First-principles data

According to DFT (r2SCAN), a Bi-for-Al substitution (site 1 of 7) in MoAl4 (Cm, no. 8) (Bi doping level: 4.17%) has a unit cell dimension a of 5.292 Å, a length of lattice vector b of 17.80 Å, a cell parameter along the c axis of 5.239 Å, an average of the 13 shortest interatomic distances from the doping site of 2.998 Å and a ΔV_atom/V_atom of 2.212 %.
According to DFT (r2SCAN), a Ge-for-Tl substitution in Li3Tl (Fm-3m, no. 225) (1 in every 8 substituted) has a unit cell dimension a of 6.583 Å, an average of the 8 shortest interatomic distances from the doping site of 2.703 Å and a ΔV_atom/V_atom of -2.542 %.
According to DFT (r2SCAN), Ca4Au2Ge (R-3m, no. 166) has a unit cell dimension a of 5.067 Å and a cell parameter along the c axis of 25.15 Å.
At the DFT-PBEsol level, a La-for-Ba substitution in Ba2CuGa3Ge4 (P-4m2, no. 115) (La doping level: 25%) shows a unit cell dimension a of 4.606 Å, a cell parameter along the c axis of 9.894 Å, an average of the 18 shortest interatomic distances from the doping site of 3.437 Å and a ΔV_atom/V_atom of -1.689 %.
According to hybrid DFT (HSE06), LiCaMgSiN3 (C2/m) has a unit cell dimension a of 5.549 Å, a length of lattice vector b of 9.824 Å and a cell parameter along the c axis of 5.970 Å. Measurements on LiCaMgSiN3 (C2/m) find a = 5.547, b = 9.844, c = 5.998 Å (single crystal, 293 K, single-crystal X-ray diffraction, on the paper's own axes).
At the DFT (r2SCAN) level, Pd substituting for Pt in Fe3Pt (R-3m) (1 in 8) shows a unit cell dimension a of 8.319 Å, a cell parameter along the c axis of 2.612 Å, an average of the 8 shortest interatomic distances from the doping site of 2.564 Å and a ΔV_atom/V_atom of -0.173 %.
At the r2SCAN+D3(BJ) level, a Cl-for-Se substitution (site 2 of 5) in TaSn4Se10 (P-3m1, no. 164) (1 in every 30 substituted) shows a unit cell dimension a of 3.762 Å, a cell parameter along the c axis of 31.22 Å, an average of the 3 shortest interatomic distances from the doping site of 2.778 Å and a ΔV_atom/V_atom of 0.228 %.
At the DFT (r2SCAN) level, Ni substituting for W in triclinic CuWO4 (P-1) (1 in 4) (remark: not the ground state) shows a unit cell dimension a of 4.564 Å, a length of lattice vector b of 4.866 Å, a cell parameter along the c axis of 5.676 Å, an average of the 6 shortest interatomic distances from the doping site of 1.896 Å and a ΔV_atom/V_atom of -6.109 %.
According to hybrid DFT (HSE06), Ti substituting for Te (4-fold site) in Ga2Te5 (I4/m) (1 in 40) has a unit cell dimension a of 8.123 Å, a cell parameter along the c axis of 6.919 Å, an average of the 4 shortest interatomic distances from the doping site of 2.910 Å and a ΔV_atom/V_atom of 0.099 %.
At the DFT (r2SCAN) level, Hf substituting for Nb in Nb2PdAl3 (P63/mmc) (1 in 12) shows a unit cell dimension a of 5.212 Å, a cell parameter along the c axis of 7.990 Å, an average of the 16 shortest interatomic distances from the doping site of 3.042 Å and a ΔV_atom/V_atom of 0.628 %.
At the hybrid DFT (HSE06) level, a S-for-O substitution (site 1 of 2) in Ni2InTaO6 (R3, no. 146) (1 in every 24 substituted) shows a unit cell dimension a of 5.254 Å, a cell parameter along the c axis of 14.28 Å, an average of the 4 shortest interatomic distances from the doping site of 2.300 Å and a ΔV_atom/V_atom of 2.856 %.
At the DFT (r2SCAN) level, a Te-for-S substitution (site 1 of 3) in Cd5Zn3S3Se5 (P3m1, no. 156) (1 in every 9 substituted) shows a unit cell dimension a of 4.138 Å, a cell parameter along the c axis of 27.57 Å, an average of the 4 shortest interatomic distances from the doping site of 2.713 Å and a ΔV_atom/V_atom of 1.474 %.
According to DFT (r2SCAN), TaCu2Zn3 (P4/mmm) has a unit cell dimension a of 2.847 Å and a cell parameter along the c axis of 10.01 Å.
At the DFT (r2SCAN) level, a Si-for-As substitution (site 1 of 3) in GaAlBAs3 (Cm, no. 8) (1 in every 18 substituted) shows a unit cell dimension a of 12.65 Å, a length of lattice vector b of 3.738 Å, a cell parameter along the c axis of 5.474 Å, a mean shortest interatomic distance from the doping site of 2.015 Å and a ΔV_atom/V_atom of -0.300 %.
According to DFT (r2SCAN), Ag substituting for Pt in CoPt2Ni9 (P4/mmm) (1 in 8) has a unit cell dimension a of 3.605 Å, a cell parameter along the c axis of 10.62 Å, an average of the 12 shortest interatomic distances from the doping site of 2.587 Å and a ΔV_atom/V_atom of 0.283 %.
At the DFT-PBEsol level, a sheet of In4S5Br (small pair separation) shows a unit cell dimension a of 7.866 Å, a length of lattice vector b of 12.95 Å, a thickness between the outermost atoms of 7.863 Å and a d_min(Br–Br) of 3.677 Å.
According to DFT (r2SCAN), a Ru-for-Ta substitution in M-YTaO4 (1 in every 4 substituted) has a unit cell dimension a of 6.896 Å, a length of lattice vector b of 10.93 Å, a cell parameter along the c axis of 5.039 Å, an average of the 4 shortest interatomic distances from the doping site of 1.903 Å and a ΔV_atom/V_atom of -0.525 %.
At the hybrid DFT (HSE06) level, Cd substituting for Mg in MgLa2GeO6 (R-3) (1 in 4) shows a unit cell dimension a of 5.571 Å, a cell parameter along the c axis of 13.40 Å, an average of the 6 shortest interatomic distances from the doping site of 2.201 Å and a ΔV_atom/V_atom of 2.859 %.
According to DFT (r2SCAN), an Al-for-Ge substitution in ordered Sn0.25Ge0.75Te (R3m, no. 160) (1 in every 12 substituted) has a unit cell dimension a of 8.502 Å, a cell parameter along the c axis of 11.31 Å, an average of the 6 shortest interatomic distances from the doping site of 3.029 Å and a ΔV_atom/V_atom of -0.785 %.
At the hybrid DFT (HSE06) level, Rb2AgTaS4 (P-1, no. 2) shows a unit cell dimension a of 6.004 Å, a length of lattice vector b of 7.569 Å and a cell parameter along the c axis of 12.34 Å.
At the DFT-PBEsol level, a (100) film of IrCu (~11 Å thick ({111} of the parent cubic lattice)) shows a unit cell dimension a of 2.678 Å, a length of lattice vector b of 4.509 Å, a mean NN distance of 2.562 Å and a thickness between the outermost atoms of 8.692 Å.
According to DFT (r2SCAN), Cu substituting for Nb in Nb3In (Pm-3n) (1 in 24) has a unit cell dimension a of 5.293 Å, an average of the 14 shortest interatomic distances from the doping site of 3.082 Å and a ΔV_atom/V_atom of -0.762 %.
According to DFT (r2SCAN), Sr4AuZn3 (Pmm2) has a unit cell dimension a of 4.576 Å, a length of lattice vector b of 4.585 Å and a cell parameter along the c axis of 11.76 Å.
At the DFT (r2SCAN) level, Ga substituting for B (site 2 of 2) in Al2B3N5 (Imm2) (1 in 15) shows a unit cell dimension a of 2.788 Å, a length of lattice vector b of 13.90 Å, a cell parameter along the c axis of 4.013 Å, an average of the 4 shortest interatomic distances from the doping site of 1.887 Å and a ΔV_atom/V_atom of 2.817 %.
At the DFT (r2SCAN) level, Pb substituting for Ta in Ta2N (P-31m) (1 in 18) shows a unit cell dimension a of 5.345 Å, a cell parameter along the c axis of 4.936 Å, an average of the 3 shortest interatomic distances from the doping site of 2.447 Å and a ΔV_atom/V_atom of 2.209 %.
At the DFT (r2SCAN) level, a Hg-for-In substitution in Ca2Au3InAl4 (P-4m2, no. 115) (1 in every 4 substituted) shows a unit cell dimension a of 4.367 Å, a cell parameter along the c axis of 10.87 Å, an average of the 4 shortest interatomic distances from the doping site of 2.626 Å and a ΔV_atom/V_atom of -0.188 %.
At the DFT (r2SCAN) level, a Fe-for-Mn substitution in Li2MnSiO4 (Pmn2_1, no. 31) (1 in every 4 substituted) shows a unit cell dimension a of 6.286 Å, a length of lattice vector b of 5.326 Å, a cell parameter along the c axis of 4.956 Å, an average of the 4 shortest interatomic distances from the doping site of 2.015 Å and a ΔV_atom/V_atom of -0.550 %.
According to DFT-PBEsol, a (10-10) film of BaRh2In (film thickness ~12 Å, plane indexed on the ordered lattice) has a unit cell dimension a of 4.611 Å, a length of lattice vector b of 10.91 Å, a mean NN distance of 2.657 Å and a thickness between the outermost atoms of 10.87 Å.
At the DFT (r2SCAN) level, a Na-for-Ti substitution in h-TiAl2 (1 in every 12 substituted) shows a unit cell dimension a of 3.939 Å, a length of lattice vector b of 12.11 Å, a cell parameter along the c axis of 4.005 Å, an average of the 12 shortest interatomic distances from the doping site of 2.871 Å and a ΔV_atom/V_atom of 1.303 %.
According to DFT (r2SCAN), TiAuZnGa (Pmmm, no. 47) has a unit cell dimension a of 3.893 Å, a length of lattice vector b of 3.909 Å and a cell parameter along the c axis of 4.108 Å.
According to r2SCAN+rVV10, MgNi3F8 (R-3m) has a unit cell dimension a of 6.144 Å, a cell parameter along the c axis of 12.13 Å, a crystal density of 4.425 g/cc, a mean NN distance of 2.004 Å and an average spacing between adjacent layers of 4.045 Å.
According to DFT (r2SCAN), a Se-for-As substitution in K2SiAs2 (Ibam, no. 72) (1 in every 12 substituted) has a unit cell dimension a of 7.002 Å, a length of lattice vector b of 13.32 Å, a cell parameter along the c axis of 6.416 Å, an average of the 2 shortest interatomic distances from the doping site of 2.777 Å and a ΔV_atom/V_atom of 0.969 %.